We ran LAK on a two-dimensional (2D) nanosheet of monoclinic BiSbS$_{3}$ (No. 8) (1L) (remark: doubtful) and found that its ionization energy is 6.5 eV.
When the (11$\bar{2}$0) surface plane of rhombohedral ordered In$_{0.8}$Al$_{0.2}$As (No. 160) (d$_{slab}$ = 6.5 Å) is calculated with PBE, the ionization energy is 5.0 eV.
When the (110) surface plane of chalcopyrite TlCuSe$_{2}$ (d$_{slab}$ = 8.3 Å) is calculated with HSE06, the ionization energy is 5.4 eV.
We ran TPSS on a two-dimensional (2D) nanosheet of ordered Hf$_{0.5}$Zr$_{0.5}$Se$_{1.25}$S$_{0.75}$ and found that its ionization energy is 5.9 eV.
We ran LDA on the (11$\bar{2}$0) surface plane of hexagonal LiBC (No. 194) (d$_{slab}$ = 8.2 Å) and found that its ionization energy is 4.8 eV.
We ran PBE0@PBE on the (11$\bar{2}$0) surface plane of rhombohedral CaCN$_{2}$ (No. 166) (d$_{slab}$ = 7.4 Å) and found that its ionization energy is 5.7 eV.
When a two-dimensional (2D) nanosheet of hexagonal GaS (number of layers: 2) is calculated with r²SCAN+D4, the ionization energy is 6.2 eV. As measured, GaS (P63/mmc) has an ionisation energy of 6.5 eV (ultraviolet photoemission in ultrahigh vacuum).
When the (010) surface plane of orthorhombic TeO$_{2}$ (No. 19) (d$_{slab}$ = 4.9 Å) is calculated with HSE06@PBE, the ionization energy is 6.7 eV.
When a sheet of orthorhombic GeS (Pnma) (3 layers) is calculated with rVV10, the ionization energy is 5.1 eV. Experiment gives GeS (orthorhombic (GeS-type, Pnma)) an ionisation energy of 5.7 eV (photoemission).
We ran PBE on the (010) surface plane of monoclinic WZnO$_{4}$ (No. 13) (d$_{slab}$ = 17.5 Å) and found that its ionization energy is 7.2 eV.
When a (001) thin film of PbF$_{2}$ (around 8 angstroms thick, outermost lead swapped out for strontium) is calculated with HSE06, the ionization energy is 7.3 eV.
When the (11$\bar{2}$0) surface plane of trigonal ordered CuIn$_{0.5}$Al$_{0.5}$Se$_{2}$ (No. 164) (d$_{slab}$ = 7.9 Å) is calculated with PBE, the ionization energy is 5.7 eV.
When the (001) surface plane of rocksalt NaF (d$_{slab}$ = 13.9 Å) is calculated with SCAN, the ionization energy is 7.2 eV.
We ran LDA on a two-dimensional (2D) nanosheet of α-SnSe (No. 62) (number of layers: 4) and found that its ionization energy is 4.6 eV. Experimentally, SnSe (orthorhombic (GeS-type, Pnma)) has an ionisation energy of 4.92 eV ((100) face, XPS secondary cut-off).
We ran r²SCAN+D3(BJ) on a two-dimensional (2D) nanosheet of portlandite (CaH$_{2}$O$_{2}$) (1L) and found that its ionization energy is 5.2 eV.
When the (11$\bar{2}$0) surface plane of trigonal ordered ZnSe$_{0.5}$Te$_{0.5}$ (No. 156) (d$_{slab}$ = 6.2 Å) is calculated with HSEsol, the ionization energy is 6.2 eV.